Computed values

With LDA, we obtain for a neutral O_i center in In3N2P (Cc) (36-atom host supercell) a calculated gap between the highest occupied and lowest unoccupied levels of 0.000 eV.

Calculations on a Ni_Ag center (site 1 of 2) in 4H hexagonal metallic silver (1-in-36 replacement) with HSE06 yield an electronic density of states near the Fermi level (within about 0.4 eV) of 0.243 states/eV per atom.

With HSE06, we obtain for a Rh_In center (site 1 of 2) in bixbyite diindium trioxide (1-in-16 replacement) (remark: doubtful) a calculated largest energy gap near the Fermi level of 1.840 eV. Experiment gives In2O3 (Ia-3) an optical gap of 3.75 eV (undoped).

Calculations on a F_O center (site 7 of 8) in ordered Hf0.5Ti0.5GeO4 (Pm) (1-in-32 replacement) with HSE06 yield a calculated largest energy gap near the Fermi level of 2.543 eV, a calculated gap between the highest occupied and lowest unoccupied levels of 1.204 eV, a net spin magnetic moment per cell of 1 μ_B and a largest local spin magnetic moment μ_spin of 0.354 μ_B.

Calculations on the (001) facet of dirubidium chromium tetrachloride (Rb2CrCl4) (I4/mmm) (film thickness 7.9 Å) with PBEsol+U yield an electronic density of states near the Fermi level (within about 0.2 eV) of 0.056 states/eV per atom, a spin polarisation near the Fermi level of 100 % and a largest local spin magnetic moment μ_spin of 3.848 μ_B.

With r²SCAN, we obtain for the (10-10) facet of CoNiGe (P-62m) (film thickness 17.1 Å) a total magnetic moment per atom of 0.4 μB/atom.

Calculations on the (100) surface of YNi4Sb2 (P42/mnm) (3.7 Å film) with PBEsol+DMFT yield a long-time d-shell moment in the paramagnet (maximum over sites) of 0.422 μ_B, a largest equal-time local magnetic moment of any d shell of 1.008 μ_B and a quasi-particle mass in units of the bare band mass of 2.004.

With PBEsol, we obtain for the (110) surface of CsUAuTe3 (Cmcm) (4.2 Å film) a γ_surf of 0.5 J/m^2.

Calculations on NbMoCo5Pt (P1) with PET-OMat-S (machine-learned potential) yield a θ_D from elastic constants of 461.8 K.

Calculations on Pb substituting for Sc in YScIn2N4 (P2/m) (1 in 4) with AM05 (remark: doubtful: it includes the strain energy of another functional's geometry) yield a substitution energy E_sub of 6.0 eV.

With HISS, we obtain for Ti6N2O (P-31m) a calculated E_g of 0.0 eV.

Calculations on the (110) facet of RuCoCuAl (F-43m) (film thickness 4.1 Å) with PBEsol yield an E_vac − E_F of 4.6 eV.

Calculations on the (001) facet of NbRu6Al5 (Immm) (film thickness 12.7 Å) with PBEsol yield an E_vac − E_F of 4.8 eV.

Calculations on an isolated sheet of zirconium(IV) telluride (ZrTe2) (R-3m) (1L) with MS-PBEl (remark: doubtful) yield an E_vac − E_F of 4.8 eV.

Calculations on the (010) surface of HfTi2CrC4 (C2/m) (7.7 Å film) with HSE06 (remark: doubtful: it includes the strain energy of another functional's geometry) yield a γ_surf of 3.3 J/m^2.

With HSE06, we obtain for a N_O center (site 1 of 3) in MgZn2O3 (Cc) (1-in-18 replacement) (remark: doubtful) a calculated largest energy gap near the Fermi level of 1.979 eV. Experiment gives MgZn2O3 (alloy, P63mc) a band gap of 3.99 eV (film, optical transmission).

With HSEsol, we obtain for a neutral N_B center in CsBC4N4 (I41/a) (40-atom host supercell) a calculated largest energy gap near the Fermi level of 3.456 eV and a calculated gap between the highest occupied and lowest unoccupied levels of 3.456 eV.

Calculations on a neutral V_Pd center (site 1 of 4) in Pd13Tl9 (P-3m1) (44-atom host supercell) with r2SCAN+SOC yield an electronic density of states near the Fermi level (within about 0.4 eV) of 0.365 states/eV per atom.

Calculations on the (101) surface of YSc2Pd3 (P4/mmm) (9.4 Å film) with r²SCAN yield a mean NN distance of 2.761 angstrom, a film thickness (nucleus to nucleus) of 8.066 angstrom and a closest atom–atom distance of 2.657 angstrom.

With MS-PBEl, we obtain for a (001) surface slab of NbGe (approx. thickness 10 Å, Ta instead of the outermost Nb) an electronic density of states near the Fermi level (within about 0.2 eV) of 0.446 states/eV per atom.

Calculations on CsBrF6 (R-3m) with PBEsol+D3 yield a calculated smallest valence-to-conduction band gap at the same k-point of 3.902 eV.

Calculations on the (001) facet of V8AlGe2 (C2/m) (film thickness 5.6 Å) with PBEsol yield an electronic density of states near the Fermi level (within about 0.2 eV) of 1.237 states/eV per atom.

Calculations on a Sb_Ge center in Cu2GeS2Se (Imm2) (1-in-5 replacement) with r²SCAN yield an electronic density of states near the Fermi level (within about 0.4 eV) of 0.237 states/eV per atom.

Calculations on the (11-20) facet of PdNi3GeSi (P3m1) (film thickness 5.9 Å) with r²SCAN yield a mean NN distance of 2.344 angstrom, a film thickness (nucleus to nucleus) of 4.380 angstrom and a closest atom–atom distance of 2.262 angstrom.

With PBEsol, we obtain for Zr2Ta3C5 (C2/m) an electronic density of states near the Fermi level (within about 0.4 eV) of 0.277 states/eV per atom.

Calculations on a Ga_Sn center (4-fold site) in Au2AgSn4 (R-3m) (dopant: Ga, 25%) with HSE06 yield an electronic density of states near the Fermi level (within about 0.4 eV) of 0.317 states/eV per atom.

With HSE12, we obtain for zinc molybdenum oxide (ZnMoO4) (P21/c) a calculated E_g of 6.5 eV. Experimentally, ZnMoO4 (wolframite, P2/c) has a band gap of 3.22 eV.

With HSE06, we obtain for CaBe2Ge2-type ThCo2P2 an electronic density of states near the Fermi level (within about 0.2 eV) of 0.213 states/eV per atom, a spin polarisation near the Fermi level of 16.25 % and a largest local spin magnetic moment μ_spin of 1.131 μ_B.

Calculations on a Pb_Al center (next to 7 Al, 3 Ir and 1 Ti) in TiIr2Al8 (Immm) (dopant: Pb, 4.17%) with HSE06 (remark: doubtful: the average over energy may be far from the value at the Fermi level itself, and can even change the other way) yield an electronic density of states near the Fermi level (within about 0.4 eV) of 0.212 states/eV per atom.

Calculations on ordered Al0.5Ga1.5SiO5 (Cm) with PBEsol yield a CBM effective mass of 0.37 mₑ.

Calculations on Mo2CrRuN4 (P-3m1) with PBEsol yield an a-axis lattice constant of 2.811 angstrom, a c-axis length of 10.89 angstrom, a density of 8.930 g/cm³, a mean NN distance of 2.093 angstrom and a closest atom–atom distance of 2.054 angstrom.

Calculations on Ag2SnSe3 (Cm) with r²SCAN yield an a-axis lattice constant of 7.449 angstrom, a unit cell dimension b of 12.79 angstrom and a c-axis length of 7.035 angstrom.